1. KBiO3 in R-3c: GGA-PBEsol (remark: doubtful: the gap is so narrow that the bands may be crossed or inverted) computed band gap 0.07 eV; vs measured: KBiO3 (phase not stated): band gap = 2.04 eV
2. NiCuAl in Cm, (010) face, film 8.2 angstroms in thickness: GGA-PBE computed band gap 0.00 eV
3. InGaAl2P4 in P3m1: GGA-PBEsol computed band gap 1.07 eV
4. LiGaSSe in Pmn21: GGA-PBEsol computed band gap 0.70 eV
5. Ge2TeSe in Pm: GW (G0W0@PBE) (remark: doubtful: the step to a band edge, which was taken from another method's bands, may not hold here) computed band gap 0.00 eV
6. ferroelectric sodium nitrite, (010) face, film 8.1 angstroms in thickness: PBE0@PBE computed band gap 4.54 eV; vs measured: bulk NaNO2 (Imm2): optical gap = 3.14 eV (293 K)
7. hcp technetium in P63/mmc, (0001) face, film 17.6 angstroms in thickness: revPBE computed band gap 0.00 eV; vs measured: bulk Tc (P63/mmc): band gap = 0 eV (a metal, no gap)
8. chalcopyrite magnesium silicon arsenide: HSE06@PBE computed band gap 1.75 eV; vs measured: band gap = 1.83 eV
9. TaW in Cmm2: GGA-PBEsol computed band gap 0.00 eV
10. LuLaTe6 in Amm2, sheet, 2 ML: optB88-vdW computed band gap 0.00 eV
11. Lu2GaAlO6 in R3: HSE computed band gap 5.45 eV
12. Co2AlPb2 in P-3m1, (10-10) face, film 3.5 angstroms in thickness: RPBE computed band gap 0.00 eV
13. InGa2Al2Sb5 in R3m, (11-20) surface, 8.9 Å film: LDA computed band gap 0.75 eV
14. WSSe in P-3m1, sheet, layer count 1: HSE06@PBE computed band gap 2.23 eV; vs measured: WSSe (P3m1): optical gap = 1.9 eV (film, 1 layer, 0 K, photoluminescence)
15. In2AlSb2As in Imm2, (010) face, film 6.6 angstroms in thickness: GGA-PBEsol computed band gap 0.18 eV
16. lead chloride (PbCl2), sheet: HSEsol computed band gap 3.91 eV
17. In4AlGaP6 in P1: HSE06@PBE computed band gap 1.84 eV
18. YScInN3, (010) film, about 7 Å thick (on the ordered crystal's own axes), with Bi for the outermost Y: vdW-DF-C09 computed band gap 0.58 eV
19. Zn2STe in P3m1: GGA-PBEsol computed band gap 0.24 eV; vs measured: ZnS0.5Te0.5 (alloy): band gap = 2.36 eV
20. BiSbTe3 in P2/m, sheet, 2 ML: HSE06@PBE computed band gap 0.70 eV
21. Mg3Cd in Pm-3m, (111) face, film 12.7 angstroms in thickness: PBE+D3(BJ) computed band gap 0.00 eV
22. cadmium telluride (CdTe), (110) face, film 13.8 angstroms in thickness: PBE+D3 computed band gap 1.28 eV; vs measured: bulk CdTe (F-43m): band gap = 1.44 eV (298 K)
23. HfSSe in P2/m, sheet, 3 layers: PBE0@PBE computed band gap 1.92 eV
24. ScMo2Ga4 in I4/mmm, (101) face, film 4.1 angstroms in thickness: GGA-PBEsol computed band gap 0.00 eV